First-principles data

Calculations on B3NP2 (space group Imm2, No. 44) (+3.6% uniaxial strain along [001], other dimensions held) with DFT-HSE06 yield a computed band gap of 1.59 eV.
With DFT-HSE06, we obtain for LiMgGaO3 (space group Imm2, No. 44) a computed band gap of 5.28 eV.
Calculations on ZrVCr4 (space group F-43m, No. 216) with HSE03 yield a computed band gap of 0.00 eV.
With DFT-HSE06, we obtain for TlF (space group P4/nmm) (at 1 GPa) a computed band gap of 3.47 eV.
With PBEsol+SOC, we obtain for ZrNbRuN3 (space group P6_322, No. 182) a computed band gap of 0.00 eV.
With r²SCAN+SOC, we obtain for ordered In0.2Ga0.8As0.4Sb0.6 (space group R3m, No. 160) (+0.75% uniaxial strain along [0001]) a computed band gap of 0.00 eV.
Calculations on ordered W0.25Mo0.75Te2 (space group Imm2, No. 44) (+3% biaxial strain in the (010) plane, other dimensions held) with DFT-HSE06 yield a computed band gap of 0.85 eV.
With DFT-HSE06, we obtain for Al6N5P (space group P31m) a computed band gap of 4.39 eV.
With r²SCAN0, we obtain for IGZO (InGaZnO4) (space group R3m, No. 160) a computed band gap of 4.02 eV. In experiments on InGaZnO4 (phase not stated), the band gap is 3.4 eV.
With GW (G₀W₀@HSE06), we obtain for silver metaborate (AgBO2) (space group C2/m, No. 12) a computed band gap of 4.23 eV.
With DFT-HSE06, we obtain for AgCuCdSiSe4 (space group I-4) (+2.4% uniaxial strain along [110]) a computed band gap of 1.29 eV.
Calculations on ordered Al0.25In0.75P0.75Sb0.25 (space group Pm, No. 6) (-2.4% uniaxial strain along [100]) with DFT-HSE06 yield a computed band gap of 1.01 eV.
Calculations on TaSe2F (space group Imma, No. 74) with DFT-HSE06 yield a computed band gap of 0.00 eV.
Calculations on TiMoSiGe (space group Pmm2, No. 25) with OFR2 yield a computed band gap of 0.00 eV.
Calculations on ordered Ba0.8Ca0.2Se (space group I4/mmm, No. 139) with rVV10 yield a computed band gap of 1.79 eV.
Calculations on hexagonal La2O3 (space group P-3m1) (+3.6% shear strain between [0001] and [11-20]) with evGW0@r²SCAN yield a computed band gap of 5.70 eV. In experiments on unstrained La2O3 (P-3m1), the band gap is 6.0 eV.
Calculations on Cu2Au (space group Immm) with DFT-PBEsol yield a computed band gap of 0.00 eV.
Calculations on BeAgAuSiS4 (space group I-4, No. 82) with DD-PBE0 yield a computed band gap of 2.75 eV.
Calculations on barium peroxide (BaO2) (space group Cmcm, No. 63) (-3.6% uniaxial strain along [010]) with B3LYP (remark: doubtful: the k-points may have missed a band edge, or a crossing of bands) yield a computed band gap of 4.61 eV.
With DD-PBE0+SOC, we obtain for CaV2O6 (space group C2/m) a computed band gap of 5.50 eV.
Calculations on MgCd2S2Se (space group Imm2, No. 44) with DFT-HSE06 yield a computed band gap of 2.39 eV.
With DFT-HSE06, we obtain for Ga2SeTe2 (space group Imm2, No. 44) (+3% biaxial strain in the (001) plane) a computed band gap of 1.79 eV. As measured, unstrained Ga2SeTe2 (defect zincblende, vacancies without long-range order, F-43m) has a band gap of 1.27 eV (optical transmission and reflectance).
With HISS, we obtain for TiMo2TaSi4 (space group Pmm2) (+1.5% uniaxial strain along [010]) a computed band gap of 0.00 eV.
With DFT-HSE06, we obtain for Ba2V2Se2OF2 (space group I4/mmm, No. 139) (-1.5% uniaxial strain along [100]) (remark: not the ground state) a computed band gap of 1.53 eV.
With HISS, we obtain for AgCuCdSnSeS3 (space group P1, No. 1) (+1.5% biaxial strain in the (010) plane) a computed band gap of 1.63 eV.
With DFT-HSE06, we obtain for AlB2N3 (space group Cmc2_1, No. 36) (+3% biaxial strain in the (001) plane) a computed band gap of 5.54 eV.
Calculations on TaHfMo2P4 (space group Pmm2, No. 25) with DFT-PBEsol yield a computed band gap of 0.00 eV.
Calculations on Cs3TeO3F3 (space group R3, No. 146) with DFT-r2SCAN yield a computed band gap of 3.65 eV.
With DFT-r2SCAN, we obtain for NbSi3C4 (space group P3m1, No. 156) a computed band gap of 0.00 eV.
Calculations on MgCdHg4Te6 (space group P3m1, No. 156) (+1.5% biaxial strain in the (0001) plane, other dimensions held) with DFT-HSE06 yield a computed band gap of 0.34 eV.
With DFT-PBEsol, we obtain for KInMo2O8 (space group P-3m1, No. 164) a computed band gap of 4.11 eV.
With DFT-HSE06, we obtain for Sc4B2SbTe (space group P-6m2) (on the lattice of Sc4C2SbTe) a computed band gap of 0.00 eV.